compound; space group; case; functional; calculated band gap Eg [eV]; lab value
BiNbO4; P2/c; -; DFT-HSE06; 3.3; BiNbO4 (phase not stated): band gap = 3.5 eV
cesium erbium sulfide (CsErS2); R-3m; -2.4% biaxial strain in the (0001) plane; LDA+U; 1.5; -
molybdenum manganese silicide (Mo2Mn3Si); R-3m; -; DFT-r2SCAN; 0.0; -
Mg2CdHgS3Se; Pm; -; SCAN0; 2.9; -
Bi3Ni4PTe4; P3m1; -; PBEsol+DMFT; 0.0; -
cesium magnesium cadmium arsenide (CsMg2Cd2As3); Pmmm; -; DFT-HSE06; 1.3; -
Ca4TeSeF4; Cmmm; +3% biaxial strain in the (001) plane; DFT-HSE06; 2.8; -
LiVTe2; P63/mmc; -; DFT-r2SCAN; 0.3; -
potassium gallium tin sulfide (KGaSnS4); I-4; -1.5% biaxial strain in the (001) plane; DFT-r2SCAN; 3.0; unstrained KGaSnS4 (cubic, Pa-3): band gap = 2.1 eV
Ti2HfSiC4; P3m1; +0.8% biaxial strain in the (0001) plane; DD-RSH-CAM; 1.3; -
LiYS2; P4/mmm; -; DFT-HSE06; 1.3; -
Ti2SeO; P-62m; -; DFT-HSE06; 0.0; -
Ga2CuAgTe3S; Cm; +3% biaxial strain in the (001) plane, other dimensions held; DFT-r2SCAN; 0.0; -
Ti6HfAl; P-6m2; -0.5% biaxial strain in the (0001) plane; WC; 0.0; -
Ru-Ir-Ni compound Ru2IrNi; Pmm2; -; MS1; 0.0; -
sodium indium bismuth chloride (Na2InBiCl6); R3; -; DFT-r2SCAN; 3.3; -
La3Ca3As2PS3; Cm; -; HISS; 1.5; -
francium rhodium fluoride (Fr2RhF5); P4/mmm; -3% biaxial strain in the (001) plane; DFT-PBEsol; 0.0; -
InGa3Sb3As; P3m1; -; DFT-HSE06; 0.0; -
Pb2SnSiO8; Immm; -; TM; 0.0; -
La2TaNb3Ru6; I4mm; -; HSE03; 0.0; -
MgTe; F-43m; -; DFT-HSE06; 3.3; band gap = 3.5 eV (quoted in the Experimental column of Table 1)
K-Cd-Sn-Bi compound K2CdSnBi2; P3m1; -; DFT-HSE06; 0.0; -
Zr-Ti-Ta-Mo compound ZrTiTa2Mo6; Amm2; -1% biaxial strain in the (001) plane; DFT-HSE06; 0.0; -
ordered Ba0.75Sr0.25O; Cmmm; -; DSH; 4.8; -
lithium gold sulfide (LiAuS); Cmcm; -; WC; 1.3; -
CuV2CS2; P3m1; -; HSE12s; 0.0; -
molybdenum; -; -3% uniaxial strain along [001]; DFT-r2SCAN; 0.0; unstrained Mo (Im-3m): band gap = 0 eV (a metal, no gap)
InRb2CsBr3Cl; Pm; -; TASK; 5.1; -
In2Ga2N3As; Pmm2; +2.4% biaxial strain in the (010) plane; DFT-HSE06; 0.0; -
Al3Zn2Sn; P4/mmm; -; DFT (LDA); 0.0; -
yttrium titanium nitride (Y3TiN4); Cmmm; on the lattice of Y3ZrN4; DFT-PBEsol; 0.0; -